Computed values

With PET-MAD-S 1.6 (machine-learned potential), we obtain for monoclinic ZnCd2SeTe2 (Cm) a lowest Γ-point phonon frequency excluding acoustic modes (imaginary reported as negative) of 40.45 1/cm, an orientation-averaged phonon thermal conductivity at room temperature of 5.340 W/(m K) and a directionally averaged lattice thermal conductivity at room temperature without isotope scattering of 5.433 W/(m K).
Calculations on tetragonal InPt5P (P4/mmm) with OFR2 yield a calculated bandgap energy of 0.0 eV.
Calculations on Cd3Zn2SeTe4 (R3m) with LDA (remark: doubtful: the gap is so narrow that the bands may be inverted) yield a CBM effective mass of 0.04 m0.
When unstrained ZrO2 (P21/c) is measured, the volume is 11.73 Å³/atom (298 K, diffraction). Calculations on m-zirconium dioxide (-1.2% uniaxial strain along [010]) with PET-OMat-S (machine-learned potential) yield an atomic volume of 12 A^3/atom.
With PBEsol, we obtain for orthorhombic Ti4CN3 (Amm2) a ΔHf of -1.2 eV per atom.
With BEEF-vdW, we obtain for Mg3CdSe4 (R-3m) a ΔHf of -1.0 eV per atom.
Calculations on monoclinic GaSc5N6 (Cm) with PET-OMAD-S (machine-learned potential) yield a ΔHf of -1.5 eV per atom.
With r2SCAN+D3(BJ)-ATM, we obtain for BeHg3S4 (I-42m) (remark: doubtful) a static dielectric constant ε0 of 19.
Calculations on tetragonal MgBa2Se2Cl2 (I4/mmm) with GW (G0W0@HSE06) yield a calculated bandgap energy of 3.7 eV.
With PET-OMAD-S (machine-learned potential), we obtain for monoclinic AlCsSe2 (C2/c) a lowest Γ-point phonon frequency excluding acoustic modes (imaginary reported as negative) of 32.62 1/cm.
With PBEsol, we obtain for NaSrP (P-62m) (on the lattice of NaBaP) a CBM effective mass of 0.13 m0.
Calculations on Ti6MoSn (Pm-3) with optB88-vdW yield a ΔHf of -0.1 eV per atom.
Calculations on monoclinic TaCsOCl4 (C2) with r2SCAN (remark: doubtful: two programs disagree under PBEsol) yield a lattice parameter a of 12.62 Å.
With PBEsol, we obtain for Cd2SSe (I41/amd) (at 2 GPa) an average DOS within approximately ±0.2 eV of the Fermi level of 0.222 states/eV per atom.
Calculations on monoclinic AgKO2 (C2/c) (+1.5% biaxial strain in the (001) plane) with r2SCAN+D4 (remark: without LO-TO splitting) yield a top zone-centre optical mode of 597 1/cm.
With PBEsol, we obtain for trigonal GaIn3B2Sb6 (P3m1) a Hill-averaged shear modulus GH of 27.71 GPa, a polycrystalline Young's modulus (Hill) of 70.86 GPa, an elastic stiffness coefficient c11 of 87.90 GPa, an elastic stiffness coefficient c12 of 30.66 GPa, an elastic stiffness coefficient c13 of 30.92 GPa and an elastic stiffness coefficient c33 of 124.4 GPa.